Task: estimate the DFT (PBEsol) result for AgAu (space group #156).
Answer: density of states within about 0.2 eV of the Fermi level 0.275 states/eV per atom, Drude plasma energy (mean over directions) 8.441 eV, Drude plasma energy (in the basal plane) 8.873 eV, Drude plasma energy (along c) 7.503 eV, resistivity times mean free path, ρλ (mean over directions) 8.998 10⁻¹⁶ Ω m² and resistivity times mean free path, ρλ (in the basal plane) 8.066 10⁻¹⁶ Ω m²
In experiments on Au0.5Ag0.5 (alloy, Fm-3m), the plasma energy is 9.02 eV (film, Drude term of a Drude plus two-critical-point model).

Q: What does BLYP give for NbMoRuC (space group #187)?
A: The density of states within about 0.2 eV of the Fermi level is 0.634 states/eV per atom.